First-principles data

CaZn2Si4As6 (P3) by r2SCAN (remark: without LO-TO splitting) => ω_max(Γ) 513 cm-1
MnPo (P63/mmc) by r2SCAN => bulk modulus 49 GPa
Y2Be2(BO3)3(OH)·H2O (P1) by r2SCAN+rVV10 => bulk modulus 84 GPa
InTaO4 (I41md) by r2SCAN => cell volume per atom 12.3 Å^3/atom [experimental value: InTaO4 (P2/c): volume 11.98 Å³/atom (diffraction)]
Cu3Be2Zn (P4/mmm) by r2SCAN => density ρ 7.21 g/cc, cohesive energy (E_coh) 3.57 eV per atom, density of states at the Fermi level 0.235 per eV per atom
(01-15)-oriented NbW3 surface (R-3m) by r2SCAN => surface energy γ 3.49 J/m²
CaRe2O8 (P213) by r2SCAN, of the electrons alone, at long wavelengths => n_max − n_min 0.000, optical refractive index 1.552
Lu2Cu3FeO6 (C2/m) by r2SCAN+U => maximum on-site magnetic moment 4.03 μB, saturation magnetization 0.00 T, energy advantage of parallel spin alignment over the best alternative arrangement -3 meV per magnetic atom
KSr3Ti2Ta2O12 (P-4m2) by r2SCAN => heat of formation -3.28 eV per atom
(10-12)-oriented SrClF3 surface (P-6m2) by r2SCAN (remark: perhaps lowered by a distortion) => surface energy γ 0.37 J/m²
CsRb2TlRe4Se10 (R3), temperature: 300 by Boltzmann equation in PET-MAD, on a structure that the potential relaxed and DFT didn't => mean phonon thermal conductivity κph at 300 K from the Peierls-Boltzmann equation with a learned interatomic potential 0.20 W/(m K), largest eigenvalue of the κl tensor at 300 K (MLIP + BTE) 0.20 W/(m K), lowest directional lattice thermal conductivity at 300 K from the Boltzmann transport equation with a machine-learning interatomic potential 0.20 W/(m K), κph anisotropy ratio (max/min, 300 K, MLFF + BTE) 1.01, MLIP-BTE average κ_lat at 300 K with no isotope scattering 0.20 W/(m K), mode-averaged relative phonon linewidth ⟨Γ/ω⟩ (MLFF + BTE, 300 K) 5.40 %
Li5MgNbP4 (P-42m) by HSE06 => computed bandgap 1.50 eV
(100)-oriented Y3Ga3Cr2O12 surface (Ia-3d) by r2SCAN => surface energy γ 1.75 J/m²
(11-20)-oriented Hg3Ta4O12 surface (R3m) by r2SCAN (remark: perhaps lowered by a distortion) => surface energy γ 0.76 J/m²
Sm6OsO12 (R-3) by HSE06 (remark: 4f levels left out) => computed smallest direct gap 1.41 eV
half-Heusler TiNiGe (F-43m) by r2SCAN => total magnetic moment per atom 0.00 Bohr magnetons per atom
(001)-oriented YBeSi2 surface (Cmcm) by r2SCAN+rVV10 => surface energy γ 0.91 J/m²
ZrSnO4 (P2/c) by DD-RSH-CAM with spin-orbit coupling => computed DD-RSH-CAM direct–fundamental gap difference Eg,dir − Eg 0.00 eV
YGe3 (Cmcm), (021) surface by LDA => work function 4.66 eV
Zr3Ni3Sb4 (I-43d) by r2SCAN => static dielectric constant κ 45.9
BaLa2MnTeS4 (I4/mcm) by r2SCAN => bulk modulus 52 GPa
GeSi (P21) by r2SCAN => shear modulus G 63 GPa, E-modulus 151 GPa
ScMgRuSb (F-43m) by r2SCAN => total magnetic moment per atom 0.00 Bohr magnetons per atom
(021)-oriented Be2InGa3Sn2As8 surface (P2) by r2SCAN => surface energy γ 0.74 J/m²